{"compound": "InAlBN3", "space_group": "#8", "method": "HSE06@PBE", "computed Eg^dir [eV]": 2.928}
{"compound": "InGaAl2N4", "space_group": "#156", "method": "GW (G₀W₀@PBE)", "computed Eg^dir [eV]": 2.129}
{"compound": "YScN2", "space_group": "#123", "method": "PBE", "remark": "doubtful: the gap is so narrow that the bands may be crossed or inverted", "computed Eg^dir [eV]": 0.069}
{"compound": "MgCdZn2O4", "space_group": "Amm2", "method": "PBE0@PBE", "computed Eg^dir [eV]": 3.046}
{"compound": "ordered Zr0.5Ti0.5O2", "space_group": "#141", "system": "+0.5% biaxial strain in the (100) plane", "method": "PBE", "computed Eg^dir [eV]": 3.329, "experiment": "unstrained Zr0.5Ti0.5O2 (alloy, Pbcn): band gap = 3.65 eV (diffuse reflectance at room temperature)"}
{"compound": "GaAlSb2", "space_group": "P3m1", "method": "PBEsol", "computed Eg^dir [eV]": 0.276}
{"compound": "Cs2AgYCl6", "space_group": "#225", "system": "on the lattice of Cs2NaYCl6", "method": "HSE06@PBE", "computed Eg^dir [eV]": 5.975}
{"compound": "Sc2InN3", "space_group": "#12", "system": "+1.5% uniaxial strain along [001], other dimensions held", "method": "LDA", "computed Eg^dir [eV]": 1.189}
{"compound": "HgZn2S3", "space_group": "#156", "system": "+1% biaxial strain in the (0001) plane", "method": "PBEsol", "computed Eg^dir [eV]": 0.418}
{"compound": "ordered AlP0.5As0.5", "space_group": "#160", "system": "-1% biaxial strain in the (0001) plane", "method": "GW (G₀W₀@PBE)", "computed Eg^dir [eV]": 2.929}
{"compound": "In2GaP3", "space_group": "#156", "system": "+0.75% uniaxial strain along [0001]", "method": "HSE06@PBE", "computed Eg^dir [eV]": 1.297}
{"compound": "ordered In0.5Ga0.5S", "space_group": "#187", "method": "HSE06@PBE", "computed Eg^dir [eV]": 1.774}